Simulation summary

Within r²SCAN, BiNi2PSr in I4mm, no. 107 is found to have a formation energy of -0.57 eV per atom.
Within LDA, ordered Mg0.5Zn0.5O in R-3m, no. 166 (under uniaxial strain of +2% in the [1-100] direction, other dimensions fixed) is found to have a calculated band gap of 2.44 eV. Experimentally, Mg0.5Zn0.5O (alloy, P63mc) has a band gap of 4.5 eV (film).